{"compound": "Cs2HgSe2", "space_group": "Pbam", "method": "DFT (PBE)", "mean atomic volume [Å³ per atom]": 44, "experimental value": "volume = 39.83 Å³/atom (100 K, diffraction)"}
{"compound": "BiLaRa2O6", "space_group": "R-3, rhombohedral", "method": "DFT (r2SCAN)", "mean atomic volume [Å³ per atom]": 18}
{"compound": "LiSc2Al", "space_group": "Fm-3m", "method": "DFT (PBE)", "mean atomic volume [Å³ per atom]": 20}
{"compound": "Ta2PbS2", "space_group": "P-6m2, hexagonal", "method": "r²SCAN+rVV10", "mean atomic volume [Å³ per atom]": 21}
{"compound": "PtNiFe2", "space_group": "P4/mmm, tetragonal", "method": "DFT (r2SCAN)", "mean atomic volume [Å³ per atom]": 13}
{"compound": "Pa2BaO6", "space_group": "P-3m1, trigonal", "method": "DFT (r2SCAN)", "mean atomic volume [Å³ per atom]": 15}
{"compound": "CoFeTaSi", "space_group": "F-43m, cubic", "method": "DFT (r2SCAN)", "mean atomic volume [Å³ per atom]": 12}
{"compound": "OsCoHf2", "space_group": "Fm-3m, cubic", "method": "DFT (r2SCAN)", "mean atomic volume [Å³ per atom]": 17}
{"compound": "Ni2PtO4", "space_group": "Cmmm", "method": "PBE+U", "mean atomic volume [Å³ per atom]": 12}
{"compound": "CrRbBr3", "space_group": "Pm-3m, cubic", "method": "DFT (PBE)", "mean atomic volume [Å³ per atom]": 30}
{"compound": "Cd2GeSe4", "space_group": "I-4, tetragonal", "method": "r²SCAN+rVV10", "mean atomic volume [Å³ per atom]": 26}
{"compound": "Na2RbCsH4", "space_group": "P4mm, tetragonal", "method": "DFT (r2SCAN)", "mean atomic volume [Å³ per atom]": 22}